EAM (force field) gives Pt2NiCu9 (Cmmm) (+4.5% biaxial strain in the (001) plane, other dimensions held) an energy relative to the unstrained structure of 35.90 meV per atom and a mean in-plane stress (negative in compression) of 8.953 GPa. GFN1-xTB (tight binding) predicts that moissanite-6H (CSi) has a V/N of 11.3 Å^3/atom. When CSi (P63mc) is measured, the volume is 10.36 Å³/atom (6-layer polytype, diffraction). PET-OMAD-S (machine-learned potential) gives AgIn3 (Pmmn) (remark: doubtful: it relaxed to a cell whose proportions differ from the given one's by over 8%) a V/N of 22.7 Å^3/atom. TASK gives MoSi8Ta5 (Amm2) a computed band gap of 0.00 eV. optPBE-vdW predicts that In3S4SbTe2 (Cm) (+1.6% uniaxial deformation along [001]) has a computed lowest direct bandgap of 1.562 eV. MGGAC gives OSr2Te (P4/nmm) (at p = 6 GPa) a conduction-band effective mass of 0.34 m0. DFT (r2SCAN) gives B2MoPt (Pnma) (in the MoNiB2 lattice) a DOS within ~0.4 eV of E_F of 0.221 states/eV per atom. hybrid DFT (HSE06) predicts that Ni4Si3V (Cmm2) has a computed band gap of 0.00 eV. PET-MAD-S 1.6 (machine-learned potential) gives Au2Pb2ScY (P3m1) (remark: without LO-TO splitting) a maximum zone-center phonon frequency (no LO-TO splitting) of 183 cm⁻¹. DFT (r2SCAN) gives CrB2 (Cmmm) (spins up-up-down-down) a computed band gap of 0.00 eV. Measurements on CrB2 (P6/mmm) find a band gap of 0 eV (a metal, no gap). TM gives Cu2Ni3Sn2 (C2/m) (at p = 9 GPa) a DOS within ~0.2 eV of E_F of 0.565 states/eV per atom. hybrid DFT (HSE06) gives CrPt2 (Cm) a magnetization M of 1.35 μB/atom. DFT (PBEsol) predicts that Al2Co3Si (P-3m1) has a V/N of 10.9 Å^3/atom. optB86b-vdW predicts that PRhZr (Pnma) has a DOS within ~0.4 eV of E_F of 0.274 states/eV per atom. HISS predicts that C7H5N (Pc) has a conduction-band effective mass of 2.01 m0. MACE-MPA-0 (machine-learned potential) gives ordered SrS0.8Se0.2 (C2/m) a V/N of 28.5 Å^3/atom.